Calculated properties

Cd4SeTe3 (#123)
functional: LAK
N(E) within ~0.2 eV of EF: 0.279 states/eV per atom

magnesium mercury lead oxide (MgHg2PbO4) (#47), external pressure of 3 GPa
functional: DFT-PBE
remark: doubtful
N(E) within ~0.2 eV of EF: 0.108 states/eV per atom

GaAlNSb (P3m1)
functional: DFT-PBE
N(E) within ~0.2 eV of EF: 0.271 states/eV per atom

rock-salt TaC (Fm-3m)
functional: DFT-PBE
N(E) within ~0.2 eV of EF: 0.321 states/eV per atom
average vF: 9.487 10⁵ m/s
ħω_p (directional average): 8.186 eV
orientationally averaged ρλ figure of merit: 7.049 10⁻¹⁶ Ω m²
measured: plasma energy = 7.9 eV (fit to optical phase data)